DFT results

Q: What does PET-OMAD-S (machine-learned potential) give for tetragonal YPd₅Sn (P4/mmm) (remark: without LO-TO splitting)?
A: The highest Γ-point phonon frequency is 210 1/cm.

Q: What does hybrid DFT (HSE06) give for trigonal Li₂Nb₂Se₃S (P3m1) (+1.5% uniaxial strain along [11-20])?
A: The calculated Eg^dir is 1.431 eV, the strain energy is 1.881 meV/atom and the longitudinal stress in uniaxial tension (+) or compression (−) is 2.295 GPa.

Task: estimate the hybrid DFT (HSE06) result for K2NiF4-type dicalcium silicate (+3% shear strain between [001] and [100]).
Answer: avg. NN distance rNN 1.941 angstrom, minimum distance from Si to its nearest neighbors 1.783 angstrom and longest Si–neighbour distance in the first coordination sphere 1.801 angstrom

Q: What does DFT-PBEsol give for trigonal TiWNbC₃ (P3m1) (remark: without LO-TO splitting)?
A: The highest Γ-point phonon frequency is 672 1/cm.

Task: estimate the EAM (force field) result for WPtAg (P4/nmm) (-1.2% biaxial strain in the (001) plane).
Answer: strain energy 1.337 meV/atom and mean in-plane stress σ∥ (positive = tensile) -1.174 GPa

Task: estimate the DFT (r2SCAN) result for HgTe (F-43m) (+3% uniaxial strain along [111]).
Answer: min. optical phonon freq. at Γ (imag. as negative) 94.68 1/cm, phonon thermal conductivity perpendicular to the c-axis at 300 K 1.125 W/(m K) and κL along the c axis at 300 K 1.228 W/(m K)
Measurements on unstrained HgTe (F-43m) find a thermal conductivity of 0.02 W/(cm K). Measurements on unstrained HgTe (sphalerite, F-43m) find a thermal conductivity of 2 W/(m K) (300 K).

Task: estimate the MACE-MPA-0 (machine-learned potential) result for monoclinic Ru₄CoNi₅ (P2/m).
Answer: GH 127.1 GPa, Hill Young's modulus EH 323.9 GPa, maximum zone-centre vibrational frequency of the computational cell 254.0 1/cm, enthalpy of mixing ΔH_mix from the R-3m end members Ru₂Co₃ and Ru₂Ni₃ 1.886 meV/atom, Poisson's ratio from the Hill-averaged bulk and shear moduli 0.274 and longitudinal wave velocity of the polycrystalline aggregate 6.340 km s⁻¹

Q: What does HSE06+D3(BJ) give for orthorhombic ZnBiCl (Cmcm) (remark: without LO-TO splitting)?
A: The highest Γ-point phonon frequency is 236 1/cm.

Q: What does DFT-PBEsol give for BaSe (P63/mmc) (remark: without LO-TO splitting)?
A: The highest Γ-point phonon frequency is 151 1/cm.
When BaSe (Fm-3m) is measured, the highest zone-centre phonon is 100 cm⁻¹ (infrared reflection TO mode).

Task: estimate the hybrid DFT (HSE06) result for Gd3C (Immm).
Answer: cell volume per atom 26.9 Å^3/atom

Q: What does DFT-PBEsol give for cubic RuPdGa₂ (Fm-3m)?
A: The electronic DOS in a window of about ±0.2 eV centered on the Fermi energy is 0.433 states/eV per atom, the avg. Fermi velocity vF is 4.865 10⁵ m/s, the GH is 58.94 GPa, the Hill Young's modulus EH is 160.7 GPa, the elastic stiffness c11 is 245.7 GPa and the elastic stiffness c12 is 171.4 GPa.

Task: estimate the hybrid DFT (HSE06) result for IrCu (Pm-3m).
Answer: electronic DOS in a window of about ±0.2 eV centered on the Fermi energy 1.472 states/eV per atom and avg. Fermi velocity vF 3.850 10⁵ m/s

Task: estimate the WC result for hexagonal Nb₂Ga (P-62m) (on the lattice of Nb2Si).
Answer: electronic DOS in a window of about ±0.2 eV centered on the Fermi energy 0.647 states/eV per atom

Q: What does r²SCAN+D3(BJ) give for triclinic TiBr₂Cl (P1)?
A: The min. optical phonon freq. at Γ (imag. as negative) is 56.98 1/cm.

Task: estimate the hybrid DFT (HSE06) result for rhombohedral Sc₄Al₃N₇ (R3m).
Answer: E_f -1.69 eV/atom

Q: What does DFT (r2SCAN) give for Mg4LaZn3 (P4/mmm)?
A: The ρ_calc is 3.999 g cm⁻³, the avg. NN distance rNN is 2.747 angstrom, the unit-cell parameter a is 4.472 angstrom, the lattice parameter c is 8.975 angstrom and the mean radius of the first coordination shell around the zinc site is 2.683 angstrom.